Calculated properties

We ran r2SCAN+rVV10 on B2 HfRu and found that its V/N is 16.7 Å³/atom. Experiment gives HfRu (Pm-3m) a volume of 16.77 Å³/atom (diffraction).
When Sr6CN2Te (No. 123) (under 3 GPa) is calculated with PET-OMAD-S (machine-learned potential), the V/N is 23.6 Å³/atom.
We ran r²SCAN on barium strontium niobium oxide (Ba3SrNb2O9) (No. 194) (-2.25% (0001) biaxial strain) and found that its V/N is 16.2 Å³/atom. Experimentally, unstrained Ba3SrNb2O9 (P63/mmc) has a volume of 16.33 Å³/atom (diffraction).
We ran AM05 on indium aluminum antimonide (InAlSb2) (No. 8) (remark: doubtful) and found that its Fermi-surface average of v_F is 8.999 10⁵ m/s.
We ran HSE06 on a two-dimensional structure of HfTiS2Se2 (uniaxial ε = +0.5% along the shortest lattice translation) and found that its calculated direct band gap is 0.925 eV.
We ran PW91 on Nb2CSi (No. 59) (under 16 GPa) and found that its near-Fermi-level density of states (DOS, window half-width ≈ 0.2 eV) is 0.520 states/eV per atom.
We ran r²SCAN on strontium iridium cobalt oxide (Sr2IrCoO6) (No. 2) and found that its net spin moment is 0.00 Bohr magnetons per atom.
When MnFePtNi9 (P4mm) (+2% biaxial strain in the (110) plane) is calculated with SevenNet-0 (machine-learned potential), the energy relative to the unstrained structure is 8.260 meV atom⁻¹ and the average in-plane stress (tensile positive) is 5.734 GPa.
We ran r2SCAN+rVV10 on NaH2As3O9 (No. 2) (-1% (001) biaxial strain) and found that its calculated direct band gap is 3.434 eV.
We ran GGA-PBEsol on K2PtC2 (P-3m1) (remark: without LO-TO splitting) and found that its highest Γ-point phonon frequency is 1811 cm⁻¹. In experiments on K2PtC2 (P-3m1), the highest zone-centre phonon is 1840 cm⁻¹ (powder, Raman).
When MnInO3 (indium manganite) (No. 160) is calculated with GGA-PBEsol (remark: not the ground state), the V/N is 11.5 Å³/atom.
We ran PBE+U on scandium iron nickel oxide (Sc2FeNiO6) (No. 14) and found that its a-axis lattice constant is 5.009 Å, its unit cell dimension b is 5.324 Å, its c-axis lattice parameter is 9.084 Å and its β (conventional cell) is 120.8 degrees.
When zinc-blende aluminum phosphide (No. 216) is calculated with LDA (remark: without LO-TO splitting), the highest Γ-point phonon frequency is 441 cm⁻¹. When it is measured, the zone-centre TO phonon is 13.2 THz.
When LiInTe2 (lithium indium telluride) (No. 115) is calculated with GGA-PBE (remark: without LO-TO splitting), the highest Γ-point phonon frequency is 316 cm⁻¹.
When scandium aluminum nitride (ScAl3N4) (No. 221) (+2% uniaxial deformation along [110]) is calculated with GGA-PBEsol, the V/N is 9.3 Å³/atom.
We ran PBE+D3(BJ) on Bi6Te5Se (No. 156) (+1% uniaxial deformation along [1-100]) and found that its a-axis lattice constant is 4.420 Å, its c-axis lattice parameter is 23.54 Å, its density is 8.272 g/cm^3, its ⟨d_NN⟩ is 3.083 Å, its shortest Bi–X distance (X in the first shell) is 3.053 Å and its maximum distance from Bi to its first-shell neighbors is 3.253 Å.